| crystal | space group | case | functional | remark | result | expt. |
|---|---|---|---|---|---|---|
| Sc2OsAl | Fm-3m | - | PET-OMAD, quasi-harmonic to first order (on a structure that the potential relaxed and DFT didn't) | - | average linear thermal expansion coefficient at 300 K (machine-learning potential) 9.2 ppm/K; mean linear thermal expansion coefficient from 300 to 1000 K predicted by a machine-learning potential 9.8 ppm/K; MLIP-predicted mode-averaged Gruneisen parameter at T = 300 K 1.55; MLIP-predicted coefficient of thermal expansion α_a at 300 K 9.2 ppm/K; linear thermal expansion coefficient along the b axis at 300 K from a machine-learned potential 9.2 ppm/K; linear thermal expansion coefficient α_c at 300 K calculated with a machine learning interatomic potential 9.2 ppm/K | - |
| silver iodide | #63 | - | r2SCAN meta-GGA | - | net magnetic moment μ 0.00 μB per atom | - |
| beta-uranyl sulfate | - | - | r2SCAN meta-GGA | - | volume per atom 15.5 Å³ per atom | volume 15.08 Å³/atom (diffraction) |
| GaF3 | R-3c | - | r2SCAN+rVV10 | without LO-TO splitting | highest-frequency Γ mode without LO–TO splitting 661 1/cm | - |
| SrRh₄Ga₃Ge₃ | #187 | - | r2SCAN meta-GGA | - | volume per atom 16.7 Å³ per atom | - |
| CaPtSn | #62 | - | r2SCAN, from the optical spectrum | - | conduction-electron plasma energy 3.94 eV | - |
| TiGeO₄ | #31 | temperature: 300 | Boltzmann equation in PET-MAD (on a structure that the potential relaxed and DFT didn't) | - | average lattice thermal conductivity at 300 K from the Boltzmann transport equation with a machine-learned potential 8.60 W m-1 K-1; MLIP-BTE lattice thermal conductivity κ_L in the best-conducting direction at 300 K 12.60 W m-1 K-1; lowest principal lattice thermal conductivity (LTC) at 300 K from a phonon BTE calculation with a machine learning potential (MLP) 5.90 W m-1 K-1; ratio of maximum to minimum directional lattice thermal conductivity at 300 K from the Boltzmann transport equation with a machine learning interatomic potential 2.15; average isotopically pure lattice thermal conductivity at 300 K (BTE, machine-learning potential) 8.70 W m-1 K-1; average phonon broadening relative to mode frequency at 300 K from the BTE with a machine-learning force field 3.2 % | - |
| dysprosium pyrogermanate | #14 | temperature: 300 | Boltzmann equation in r2SCAN | - | isotropic average of the lattice thermal conductivity at 300 K at the r2SCAN level 2.13 W m-1 K-1; worst-direction phonon thermal conductivity k_ph at 300 K (Boltzmann transport, r2SCAN) 1.90 W m-1 K-1; κ_L,max/κ_L,min at 300 K (r2SCAN, BTE) 1.31; mean relative phonon linewidth at 300 K (r2SCAN) 2.5 %; relative coherence contribution to the lattice thermal conductivity at 300 K (BTE, r2SCAN) 23 % | - |